First-principles data

an estimate of Ce³⁺'s light (r2SCAN+U ΔSCF and a learned potential's force constants, scaled to measurement) gives La2Zr2O7 in Fd-3m an estimated Ce³⁺ 5d→4f emission energy of 3.26 eV.
an estimate of Ce³⁺'s light (PBEsol ΔSCF and a learned potential's force constants, scaled to measurement) gives CaY2BeO5 in Pna21 an estimated Ce³⁺ 5d→4f emission energy of 2.58 eV.
an estimate of Ce³⁺'s light (r2SCAN+U ΔSCF and a learned potential's force constants, scaled to measurement) predicts that Sr3Sc4O9 in R3 has an estimated Ce³⁺ 5d→4f emission energy of 1.83 eV.
an estimate of Ce³⁺'s light (r2SCAN+U ΔSCF and a learned potential's force constants, scaled to measurement) predicts that Na2GdCl5 in Pnma has an estimated Ce³⁺ 5d→4f emission energy of 3.58 eV.
an estimate of Ce³⁺'s light (r2SCAN+U ΔSCF and a learned potential's force constants, scaled to measurement) predicts that Ba4Zr3O10 in I4/mmm has an estimated Ce³⁺ 5d→4f emission energy of 3.22 eV.
an estimate of Ce³⁺'s light (r2SCAN+U ΔSCF and a learned potential's force constants, scaled to measurement) gives GdB2O4(OH) in P21 an estimated Ce³⁺ 5d→4f emission energy of 3.36 eV.
an estimate of Ce³⁺'s light (r2SCAN+U ΔSCF and a learned potential's force constants, scaled to measurement) predicts that Ca(OH)2 in P21/c has an estimated Ce³⁺ 5d→4f emission energy of 3.24 eV.
an estimate of Ce³⁺'s light (PBEsol ΔSCF and a learned potential's force constants, scaled to measurement) gives BaCaZnS3 in Pnma an estimated Ce³⁺ 5d→4f emission energy of 2.68 eV.
an estimate of Ce³⁺'s light (r2SCAN+U ΔSCF and a learned potential's force constants, scaled to measurement) gives Ba3Pb2(BO3)3Br in C2221 an estimated Ce³⁺ 5d→4f emission energy of 3.47 eV.
an estimate of Ce³⁺'s light (PBEsol ΔSCF and a learned potential's force constants, scaled to measurement) predicts that RbGdO2 in R-3m has an estimated Ce³⁺ 5d→4f emission energy of 2.09 eV.
an estimate of Ce³⁺'s light (r2SCAN+U ΔSCF and a learned potential's force constants, scaled to measurement) predicts that Gd(OH)2Cl in P21/m has an estimated Ce³⁺ 5d→4f emission energy of 3.15 eV.
an estimate of Ce³⁺'s light (r2SCAN+U ΔSCF and a learned potential's force constants, scaled to measurement) gives CaHPO4 in P1 an estimated Ce³⁺ 5d→4f emission energy of 3.57 eV.